DFT results

| Formula | Symmetry | Case | Method | Remark | Result | observed |
|---|---|---|---|---|---|---|
| NbSiAs | - | (100) surface slab, ca. 10 Å thick, outermost arsenic exchanged for nitrogen | DFT (PBEsol) | - | work function φ 4.42 eV | - |
| zinc-blende ZnS | F-43m | (110) surface, 5.7 Å film | DFT (LDA) | - | conduction band minimum below the vacuum level 3.93 eV | electron affinity = 3.8 eV ((110) face, photoemission ionisation energy minus band gap) |
| WMoS3Se | P3m1 | Cr substituting for Mo, 1 in 4 | PET-OMat-S+D3(BJ) (machine-learned potential) | - | ΔE$_{sub}$ 0.77 eV | - |
| YCo4Ni | Cmmm | - | revPBE | doubtful: it includes the strain energy of another functional's geometry | formation energy referenced to the P6/mmm phases of YNi$_{5}$ and YCo$_{5}$ 4.973 meV atom⁻¹ | - |
| α-Mg$_{3}$Sb$_{2}$ | - | neutral Li interstitial, supercell of 45 atoms, under magnesium-rich conditions | PET-OMAD-S+D3(BJ) (machine-learned potential) | - | defect formation enthalpy ΔH$_{f}$ -0.72 eV | - |
| GeSi$_{6}$C$_{6}$Sn | #8 | neutral C antisite on the Si site (site 2 of 6), 42-atom simulation cell | DFT (r2SCAN) | - | N(E) within ~0.4 eV of E$_{F}$ 0.096 states/eV per atom | - |
| α-TiNBr | - | atomically thin sheet, 1-layer-thick film | r2SCAN+rVV10 | - | conduction band minimum below the vacuum level 5.67 eV | - |
| CrNbSe$_{2}$S$_{2}$ | - | atomically thin sheet | DFT (PBEsol) | - | N(E) within ~0.4 eV of E$_{F}$ 0.489 states/eV per atom; degree of spin polarisation around E$_{F}$ 16.96 %; maximum local spin moment 2.174 μB | - |
| wurtzite CdTe | - | - | DFT (PBE) | - | enthalpy of formation -0.46 eV/atom | CdTe (F-43m): formation enthalpy = -93 kJ/mol |
| Sn$_{2}$BiSb$_{3}$Te$_{8}$ | #6 | atomically thin sheet, 2-layer slab | DFT (LDA) | - | computed energy gap 0.35 eV | - |
| Ge$_{3}$Si$_{3}$N$_{8}$ | #44 | Al substituting for Si (6-fold site), 1/6 substitution | WC | doubtful: the moment doesn't fit the electron count, so bands are partly filled on this k-mesh | net spin magnetization integrated over the cell 0.830 μB; maximum local spin moment 0.034 μB | - |
| PbSnSSe(11-20) | #160 | film 6.3 angstroms in thickness | PBE0@PBE | - | computed energy gap 1.26 eV | - |